Computed values

praseodymium borate in P2$_{1}$/m; hybrid DFT (HSE06) (remark: 4f levels left out); calculated min. direct gap: 6.25 eV
gadolinium pyrosilicate in P$\bar{1}$; hybrid DFT (HSE06); calculated min. direct gap: 6.50 eV
CsGaP (cesium gallium phosphide) in P4$_{2}$/mcm; hybrid DFT (HSE06); calculated min. direct gap: 1.64 eV
As$_{2}$P$_{2}$Si$_{2}$W in R3m; hybrid DFT (HSE06); calculated min. direct gap: 0.94 eV
mercury indium selenide in Fd$\bar{3}$m; hybrid DFT (HSE06); calculated min. direct gap: 0.64 eV; vs observed: HgIn2Se4 (I-4): band gap 1.45 eV
HfN$_{4}$Nb$_{3}$O$_{8}$TaTi in P2$_{1}$; hybrid DFT (HSE06); calculated min. direct gap: 3.12 eV; calculated band-gap energy (incl. SOC): 3.05 eV; density: 7.60 g cm⁻³; E$_{hull}$ (compound itself excluded from the hull): 23 meV/atom
ternary skutterudite Co$_{2}$Se$_{3}$Sn$_{3}$; hybrid DFT (HSE06); calculated min. direct gap: 1.14 eV
BaCu$_{2}$O$_{4}$ (barium copper oxide) in I4$_{1}$/a; hybrid DFT (HSE06); calculated min. direct gap: 2.26 eV
Cl$_{4}$GeZn in P2$_{1}$/c; hybrid DFT (HSE06); calculated min. direct gap: 4.89 eV; density: 2.45 g cm⁻³; E$_{hull}$ (compound itself excluded from the hull): 49 meV/atom
anti-B-sesquioxide-type Mg3N2 in C2/m; r²SCANh; calculated min. direct gap: 2.82 eV; density: 2.94 g cm⁻³; E$_{hull}$ (compound itself excluded from the hull): 92 meV/atom; vs observed: Mg3N2 (anti-bixbyite, Ia-3): band gap 2.8 eV; Mg3N2 (cubic, Ia-3): density 2.71 g/cm³ (298 K)
INbTe in P31m; hybrid DFT (HSE06); calculated min. direct gap: 0.82 eV
Bi2BeB2O7 in P-421m; hybrid DFT (HSE06); calculated min. direct gap: 3.90 eV
Cl$_{4}$ORu in I4; HSE06+D3; calculated min. direct gap: 2.24 eV; density: 3.00 g cm⁻³; E$_{hull}$ (compound itself excluded from the hull): 122 meV/atom
CuGe2SbTe4 in R3m; hybrid DFT (HSE06); calculated min. direct gap: 0.55 eV
brannerite-type ZnV2O6 in C2/m; DFT (r2SCAN); calculated min. direct gap: 2.65 eV; vs observed: smallest direct gap 2.6 eV (powder, diffuse reflectance)
CdLi$_{2}$NO$_{3}$P in Pmn2$_{1}$; hybrid DFT (HSE06); calculated min. direct gap: 3.71 eV; density: 4.15 g cm⁻³; E$_{hull}$ (compound itself excluded from the hull): 163 meV/atom
delafossite CuAlO2 in R-3m; r²SCAN+U; calculated min. direct gap: 3.47 eV
AgCuAl$_{2}$Te$_{4}$ (silver copper aluminum telluride) in I$\bar{4}$; hybrid DFT (HSE06); calculated min. direct gap: 2.13 eV
As$_{2}$MoTe$_{2}$ in P3m1; hybrid DFT (HSE06); calculated min. direct gap: 1.42 eV
KS$_{4}$ScSi in C2/m; HSEsol; calculated min. direct gap: 3.01 eV; density: 2.37 g cm⁻³; E$_{hull}$ (compound itself excluded from the hull): 21 meV/atom
AlAs<sub>2</sub>AuLi<sub>2</sub> in No. 33; hybrid DFT (HSE06); calculated min. direct gap: 1.21 eV; density: 5.94 g cm⁻³; E$_{hull}$ (compound itself excluded from the hull): 48 meV/atom
MgZn4Se5 in P3m1; hybrid DFT (HSE06); calculated min. direct gap: 2.45 eV; calculated band-gap energy (incl. SOC): 2.31 eV; density: 4.75 g cm⁻³; E$_{hull}$ (compound itself excluded from the hull): 11 meV/atom
MgWO4 in C2; r²SCANh; calculated min. direct gap: 4.66 eV; calculated band-gap energy (incl. SOC): 4.17 eV; density: 5.97 g cm⁻³; E$_{hull}$ (compound itself excluded from the hull): 36 meV/atom; vs observed: MgWO4 (P2/c): band gap 4.95 eV (77 K, excitation threshold of thermally stimulated luminescence), density 6.89 g/cm³; MgWO4 (wolframite, monoclinic, P2/c): band gap 4.06 eV
HfTi$_{2}$O$_{6}$ (hafnium titanium oxide) in P2$_{1}$/c; hybrid DFT (HSE06); calculated min. direct gap: 4.10 eV; calculated band-gap energy (incl. SOC): 4.09 eV; density: 5.99 g cm⁻³; E$_{hull}$ (compound itself excluded from the hull): 33 meV/atom
Hg$_{2}$ZnS$_{3}$ (mercury zinc sulfide) in Imm2; hybrid DFT (HSE06); calculated min. direct gap: 1.14 eV
GeMn$_{3}$O$_{8}$ in Pmmm; hybrid DFT (HSE06); calculated min. direct gap: 1.73 eV; calculated band-gap energy (incl. SOC): 1.69 eV; density: 5.53 g cm⁻³; E$_{hull}$ (compound itself excluded from the hull): 2 meV/atom
zinc-blende GaSb in F-43m; hybrid DFT (HSE06); calculated min. direct gap: 0.88 eV; vs observed: band gap 0.73 eV (zinc blende, 300 K, direct)
BiLi$_{2}$S$_{4}$Sb in R$\bar{3}$m; hybrid DFT (HSE06); calculated min. direct gap: 1.62 eV
Ba$_{6}$OSSn$_{2}$ in P2$_{1}$/c; hybrid DFT (HSE06); calculated min. direct gap: 0.80 eV
CsGaPPrS$_{2}$ in C2/m; r²SCAN+rVV10 (remark: 4f levels left out); calculated min. direct gap: 1.58 eV
Sr$_{4}$PtSb$_{2}$ (strontium platinum antimonide) in I$\bar{4}$2d; DFT (r2SCAN); calculated min. direct gap: 1.02 eV
TaTiBaRbO<sub>6</sub> in Cmc2<sub>1</sub>, #36; DFT (r2SCAN); calculated min. direct gap: 2.70 eV